Calculated properties

Experiment gives GaS (3-layer polytype, R3m) a highest zone-centre phonon of 358.7 cm⁻¹ (nanostructure, Raman). At the HSE06+D3 level, rhombohedral GaS (R3m) shows a maximum phonon frequency ω_max at Γ (HSE06, no NAC) of 376 cm^-1, an absolute Raman efficiency of the dominant line above 50 cm⁻¹ at the HSE06 level of 1999.4 10⁻⁹ per cm and steradian, an area of the dominant Raman line normalised to that of the whole spectrum, from the HSE06 hybrid functional of 58 %, a total Raman scattering efficiency above 50 cm⁻¹ (HSE06, LO modes excluded) of 3454.3 10⁻⁹ per cm and steradian and a position of the strongest Raman peak (HSE06) of 198 cm^-1. At the HSE06 level, CsSmGeSe4 (P212121) shows a maximum phonon frequency ω_max at Γ (HSE06, no NAC) of 308 cm^-1, an absolute Raman efficiency of the dominant line above 50 cm⁻¹ at the HSE06 level of 1413.9 10⁻⁹ per cm and steradian, a total Raman scattering efficiency above 50 cm⁻¹ (HSE06, LO modes excluded) of 3124.7 10⁻⁹ per cm and steradian, an area of the dominant Raman line normalised to that of the whole spectrum, from the HSE06 hybrid functional of 45 % and a position of the strongest Raman peak (HSE06) of 217 cm^-1. According to HSE06+D3, orthorhombic CsLi₂BS₃ (Pnma) has a maximum phonon frequency ω_max at Γ (HSE06, no NAC) of 913 cm^-1, an absolute Raman efficiency of the dominant line above 50 cm⁻¹ at the HSE06 level of 182.1 10⁻⁹ per cm and steradian, an area of the dominant Raman line normalised to that of the whole spectrum, from the HSE06 hybrid functional of 28 % and a total Raman scattering efficiency above 50 cm⁻¹ (HSE06, LO modes excluded) of 648.1 10⁻⁹ per cm and steradian. According to HSE06+D3, hexagonal Zn(OH)Cl (P6₃mc) has a maximum phonon frequency ω_max at Γ (HSE06, no NAC) of 3769 cm^-1, a fraction of the total IR intensity in the strongest line (HSE06) of 34 %, an IR intensity of the strongest mode (HSE06) of 551 km/mol per formula unit and a HSE06 total integrated infrared absorption intensity per unit volume of 33.31 km/mol per Å³. According to HSE06, rhombohedral Li₄NCl (R3̄m) has a maximum phonon frequency ω_max at Γ (HSE06, no NAC) of 633 cm^-1, an absolute Raman efficiency of the dominant line above 50 cm⁻¹ at the HSE06 level of 155.2 10⁻⁹ per cm and steradian, a total Raman scattering efficiency above 50 cm⁻¹ (HSE06, LO modes excluded) of 402.7 10⁻⁹ per cm and steradian and an area of the dominant Raman line normalised to that of the whole spectrum, from the HSE06 hybrid functional of 39 %. According to HSE06, Na6CdCl8 (Fm-3m) has a maximum phonon frequency ω_max at Γ (HSE06, no NAC) of 215 cm^-1, an IR intensity of the strongest mode (HSE06) of 1814 km/mol per formula unit, a HSE06 total integrated infrared absorption intensity per unit volume of 5.17 km/mol per Å³, a fraction of the total IR intensity in the strongest line (HSE06) of 97 % and a ν (strongest IR line, HSE06) of 156 cm^-1. According to HSE06, triclinic BiNiO(AsO₄) (P1̄) has a maximum phonon frequency ω_max at Γ (HSE06, no NAC) of 869 cm^-1, an IR intensity of the strongest mode (HSE06) of 896 km/mol per formula unit, a HSE06 total integrated infrared absorption intensity per unit volume of 52.40 km/mol per Å³, a fraction of the total IR intensity in the strongest line (HSE06) of 16 % and a ν (strongest IR line, HSE06) of 807 cm^-1. According to HSE06+D3, orthorhombic CBr₃F (Pnma) has a maximum phonon frequency ω_max at Γ (HSE06, no NAC) of 1107 cm^-1, a fraction of the total IR intensity in the strongest line (HSE06) of 34 %, an IR intensity of the strongest mode (HSE06) of 377 km/mol per formula unit, a HSE06 total integrated infrared absorption intensity per unit volume of 8.54 km/mol per Å³ and a ν (strongest IR line, HSE06) of 731 cm^-1. According to HSE06, orthorhombic MgZr₂O₅ (Cmcm) has a maximum phonon frequency ω_max at Γ (HSE06, no NAC) of 736 cm^-1, an absolute Raman efficiency of the dominant line above 50 cm⁻¹ at the HSE06 level of 88.4 10⁻⁹ per cm and steradian, a total Raman scattering efficiency above 50 cm⁻¹ (HSE06, LO modes excluded) of 372.7 10⁻⁹ per cm and steradian, an area of the dominant Raman line normalised to that of the whole spectrum, from the HSE06 hybrid functional of 24 % and a position of the strongest Raman peak (HSE06) of 616 cm^-1. At the HSE06 level, orthorhombic LaTeCl (Pnma) shows a maximum phonon frequency ω_max at Γ (HSE06, no NAC) of 197 cm^-1, an absolute Raman efficiency of the dominant line above 50 cm⁻¹ at the HSE06 level of 348.2 10⁻⁹ per cm and steradian, a total Raman scattering efficiency above 50 cm⁻¹ (HSE06, LO modes excluded) of 1555.5 10⁻⁹ per cm and steradian and an area of the dominant Raman line normalised to that of the whole spectrum, from the HSE06 hybrid functional of 22 %. At the HSE06 level, tetragonal Ag₂AlBS₄ (I4̄) shows a maximum phonon frequency ω_max at Γ (HSE06, no NAC) of 633 cm^-1, a Raman scattering efficiency of the strongest peak in the 150–450 cm⁻¹ range (HSE06) of 243.4 10⁻⁹ per cm and steradian, a HSE06 differential Raman cross section per unit volume summed over all non-LO lines between 150 and 450 cm⁻¹ of 398.0 10⁻⁹ per cm and steradian, an area of the most intense Raman band in the 150–450 cm⁻¹ range as a percentage of the full-spectrum area (HSE06) of 32 % and a HSE06 frequency of the most intense Raman mode in the 150–450 cm⁻¹ range of 305 cm^-1. According to HSE06, tetragonal Ag₂MgGeO₄ (I4̄) has a maximum phonon frequency ω_max at Γ (HSE06, no NAC) of 780 cm^-1, an IR intensity of the strongest mode (HSE06) of 1151 km/mol per formula unit, a HSE06 total integrated infrared absorption intensity per unit volume of 35.01 km/mol per Å³ and a fraction of the total IR intensity in the strongest line (HSE06) of 30 %.